Calculated properties

Si3O6I (space group C2/m), gap: G0W0, wavelength: 589, thickness: 500
functional: G₀W₀@r2SCAN
theoretical band gap by G0W0 to which the spectrum is moved: 4.51 eV

N2 Sr1 Ta1 (space group R-3m, no. 166)
functional: r²SCAN
density: 9.34 g/cm³
energy above competing phases: 143 meV/atom
states at Fermi level: 0.34 per eV per atom

Br2 Ti1 (space group P63/mmc, no. 194)
functional: optB86b-vdW
density: 5.09 g/cm³
energy above competing phases: 19 meV/atom
experiment: Br2 Ti1 (CdI2 type, P-3m1): density = 4.66 g/cm³ (X-ray diffraction)

Ca4 Mg1 Sr5 Te10 (space group P-1, no. 2)
functional: r²SCAN
bulk modulus: 38 GPa

Ge1 Na2 O4 Zn1 (space group Pmn21, no. 31)
functional: HSE06
net moment: 0.0 μB per atom

Ba2CuTeO6 (space group Cmc21)
functional: r2SCAN+U
volume: 14 Å³ per atom
experiment: Ba2CuTeO6 (I4/m): volume = 13.50 Å³/atom (diffraction)

cubic Laves phase LuCo2 (space group Fd-3m, no. 227), spin-unpolarized
functional: r²SCAN
energy of formation: 0.0 eV per atom

RuBe2Al4 (space group Cmmm)
functional: PBEsol
density: 3.99 g/cm³
energy above competing phases: 70 meV/atom
states at Fermi level: 0.18 per eV per atom

Br4 C3 Y4 (space group P-1, no. 2)
functional: r2SCAN+D4
energy of formation: -1.4 eV per atom

BaPd (space group Pm-3m)
functional: r²SCAN
volume: 29 Å³ per atom

O9 Sr1 V4 (space group P4/n, no. 85), temperature: 300
functional: Boltzmann equation in r2SCAN+U
mean width of the phonons, as a share of their frequency, in r2SCAN+U at 300 K: 1.3 %
share of the lattice thermal conductivity that is tunnelling between modes at 300 K by the Boltzmann equation in r2SCAN+U: 8.32 %

Cs2Pd (space group Fm-3m)
functional: PBEsol
volume: 46 Å³ per atom

F4 Na1 Tm1 (space group P3, no. 143)
functional: HSE06
remark: 4f levels left out
theoretical least direct gap: 9.97 eV

La2 O5 V1 (space group Pnma, no. 62), temperature: 300
functional: r2SCAN+U
share of the heat-carrying phonons' scattering that is by four-phonon collisions at 300 K by the Boltzmann equation in r2SCAN+U: 13.1 %
free path beyond which half of the heat is carried at 300 K by the Boltzmann equation in r2SCAN+U: 34.8 nm

Ca1 Pt1 Si1 (space group P213, no. 198)
functional: r²SCAN
volume: 21 Å³ per atom

c-Zr3N4 (space group I-43d)
functional: r²SCAN
bulk modulus: 194 GPa
experiment: bulk modulus = 219 GPa (cubic (c-Zr3N4))

Al1 Ge2 K3 Na2 S8 (space group P1, no. 1)
functional: r²SCAN
volume: 28 Å³ per atom

Hg3 O7 S2 (space group P1, no. 1)
functional: r2SCAN+D4
density: 5.95 g/cm³
energy above competing phases: 54 meV/atom

B4 N4 Zn1 (space group P-3m1, no. 164)
functional: r2SCAN+rVV10
density: 3.09 g/cm³
energy above competing phases: 37 meV/atom
cohesive energy: 6.33 eV/atom
states at Fermi level: 0.04 per eV per atom

ordered Sn0.25Ge0.25Si0.5 (space group Pna21, no. 33)
functional: HSE06
lattice thermal conductivity along a at 300 K by the Boltzmann equation in HSE06: 28.57 W/(m K)
lattice thermal conductivity along b at 300 K by the Boltzmann equation in HSE06: 28.87 W/(m K)
lattice thermal conductivity along c at 300 K by the Boltzmann equation in HSE06: 26.75 W/(m K)
free path beyond which half of the heat is carried at 300 K by the Boltzmann equation in HSE06: 571.8 nm
mean lattice thermal conductivity with one isotope of each element at 300 K by the Boltzmann equation in HSE06: 30.72 W/(m K)
share of the heat-carrying phonons' scattering that is by four-phonon collisions at 300 K by the Boltzmann equation in HSE06: 6.2 %

Ce1 Hf7 O16 (space group P-42m, no. 111), temperature: 300
functional: Boltzmann equation in PET-OMat, on a structure that the potential relaxed and DFT didn't
mean lattice thermal conductivity at 300 K by the Boltzmann equation in a learned potential: 7.72 W/(m K)
lattice thermal conductivity in its best direction at 300 K by the Boltzmann equation in a learned potential: 9.39 W/(m K)
lattice thermal conductivity in its worst direction at 300 K by the Boltzmann equation in a learned potential: 4.38 W/(m K)
ratio of the best direction's lattice thermal conductivity to the worst's at 300 K by the Boltzmann equation in a learned potential: 2.15
mean lattice thermal conductivity with one isotope of each element at 300 K by the Boltzmann equation in a learned potential: 7.74 W/(m K)
mean width of the phonons, as a share of their frequency, at 300 K by the Boltzmann equation in a learned potential: 2.12 %

Bi1 La1 Te1 (space group P4/nmm, no. 129)
functional: r²SCAN
volume: 33 Å³ per atom

N1 Sn2 Th1 (space group P4/nmm, no. 129)
functional: r2SCAN+rVV10
energy of formation: -0.8 eV per atom

C14 Laves phase DyRe2
functional: PBEsol
resistivity at 300 K of a square wire 8 nm wide: 53.2 μΩ cm